First-principles data

DFT-LDA gives a (001) thin film of NdTeCl (about 8 Å thick) a largest single-site spin moment (m_max) of 3.504 μB.

r2SCAN meta-GGA gives a chromium-for-silicon substitution in thortveitite (Sc₂Si₂O₇) (space group #12) (1 in 8) (remark: doubtful: two programs disagree under PBEsol) a largest single-site spin moment (m_max) of 1.619 μB.

mTASK gives CuSiO3 (space group Pmma) (remark: not the ground state) a largest single-site spin moment (m_max) of 0.707 μB.

mBEEF predicts that a carbon-for-oxygen substitution (site 4 of 5) in monoclinic VInO₄ (space group #12) (1 in 16) (remark: doubtful: differences from other cells or methods may come from unequal k-meshes, smearings or other settings) has a largest single-site spin moment (m_max) of 0.752 μB.

MS2 gives Fe₁₂Si₃Ge (space group #221) a largest single-site spin moment (m_max) of 2.481 μB.

HSEsol gives a freestanding sheet of ReNb₃Se₈ a largest single-site spin moment (m_max) of 0.426 μB.

DFT (PBEsol) predicts that the (11-20) facet of Al₂Co₃Ti₂ (space group #160) (6.9 Å film) has a largest single-site spin moment (m_max) of 1.156 μB.

DFT (PBEsol) gives the (101) facet of PdPt₂Fe₃ (space group #123) (10.4 Å film) (remark: doubtful: the result may have an error that comes from the set-up or the analysis) a largest single-site spin moment (m_max) of 3.065 μB.

HSE06 hybrid DFT predicts that a (110) thin film of GaCoSc₂ (about 9 Å thick, with Ru for the outermost Ga) (remark: doubtful) has a largest single-site spin moment (m_max) of 1.814 μB.

HSE06 hybrid DFT predicts that the (010) facet of NbTaV₂O₈ (space group #71) (9.8 Å film) has a largest single-site spin moment (m_max) of 1.957 μB.

DFT (PBEsol) gives a cesium-for-barium substitution (7-fold site) in VBa₃O₆ (space group #36) (8.33% Cs) a largest single-site spin moment (m_max) of 0.627 μB.

DFT-LDA gives NpO (space group #225) a largest single-site spin moment (m_max) of 2.900 μB.

HSE06 hybrid DFT gives an iron-for-copper substitution (site 1 of 3) in γ-MoCuO₄ (1 in 6) (remark: doubtful) a largest single-site spin moment (m_max) of 3.751 μB.

DFT (PBEsol) predicts that the (010) facet of GdSeO₃Cl (space group #62) (7.0 Å film) has a largest single-site spin moment (m_max) of 6.841 μB.

HSE06 hybrid DFT gives a neutral copper interstitial in AgFr₂F₆ (space group #225) (36-atom cell) a largest single-site spin moment (m_max) of 1.193 μB.

DFT (PBEsol) predicts that a selenium-for-iodine substitution (next to 2 Ga, 3 K and 1 Na) in GaNaK₂I₄ (space group #10) (6.25% Se) (remark: doubtful: the cell's symmetry or starting geometry may have kept it from a lower structure) has a largest single-site spin moment (m_max) of 0.183 μB.

HSE06 hybrid DFT predicts that the (100) facet of GdKTe₄ (space group #125) (6.7 Å film) has a largest single-site spin moment (m_max) of 7.095 μB.

r2SCAN+rVV10 predicts that the (010) surface of BaMnF4 (space group Cmc21) (15.1 Å film) (remark: not the ground state) has a largest single-site spin moment (m_max) of 4.381 μB.

HSE06 hybrid DFT predicts that the (010) facet of NiLaO₃ (space group #15) (8.2 Å film) has a largest single-site spin moment (m_max) of 1.094 μB.

r2SCAN+rVV10 predicts that a freestanding sheet of Mn₂GeI₆ has a largest single-site spin moment (m_max) of 4.645 μB.

DFT-LDA predicts that the (110) facet of CsCl-type CoSc (10.9 Å film) has a largest single-site spin moment (m_max) of 0.001 μB.

HSE06 hybrid DFT predicts that a (001) thin film of VEuO₄ (about 11 Å thick, with Se for the outermost O) (remark: doubtful: the run may have ended in a false, metastable or unconverged electronic or spin state) has a largest single-site spin moment (m_max) of 6.396 μB.

SOGGA gives the (100) surface of beta-RbCrCl3 (space group C2/m) (18.0 Å film) (remark: not the ground state) a largest single-site spin moment (m_max) of 3.629 μB.

As measured, YbMnSb2 (orthorhombic Pnma) has an ordered moment of 3.17 μB (single crystal, for Mn, single-crystal neutron diffraction). HSE06 hybrid DFT gives YbMnSb2 (space group P4/nmm) a largest single-site spin moment (m_max) of 4.292 μB.

vdW-DF-cx predicts that a freestanding sheet of Sn₂MnO₂Cl₂ (space group #12) (1 layer) (remark: not the ground state) has a largest single-site spin moment (m_max) of 4.532 μB.

DFT (PBEsol) gives Ba₂PoMnO₆ (space group #225) (remark: not the ground state) a largest single-site spin moment (m_max) of 2.564 μB, a Poisson's ratio from the Hill-averaged bulk and shear moduli of 0.271, a speed of sound (longitudinal, polycrystalline) of 5.848 km/s, a transverse sound velocity vt of the polycrystalline aggregate of 3.276 km/s and a Debye temperature from elastic constants of 451.6 K.

Measurements on USbTe (P4/nmm) find an ordered moment of 1.93 μB (tetragonal P4/nmm, single crystal, for U, magnetization). HSE06 hybrid DFT predicts that USbTe (space group #129) has a largest single-site spin moment (m_max) of 2.722 μB.

TASK gives CuRhF6 (space group R-3) a largest single-site spin moment (m_max) of 0.909 μB.

TASK gives RhRb₄O₄ (space group #12) a largest single-site spin moment (m_max) of 1.652 μB.

DFT (PBEsol) gives UBaTe₄ (space group #12) (remark: doubtful: the k-mesh, or the interpolation on it, may be too coarse) a largest single-site spin moment (m_max) of 2.122 μB.

r2SCAN meta-GGA gives the (100) facet of AlFeLa₂O₆ (space group #87) (5.4 Å film) (remark: not the ground state; doubtful: the result may have an error that comes from the set-up or the analysis) a largest single-site spin moment (m_max) of 3.838 μB.

MN15-L predicts that a nitrogen-for-oxygen substitution (site 5 of 6) in GaInCd₃O₆ (space group #160) (16.7% N) (remark: doubtful: differences from other cells or methods may come from unequal k-meshes, smearings or other settings) has a largest single-site spin moment (m_max) of 0.772 μB.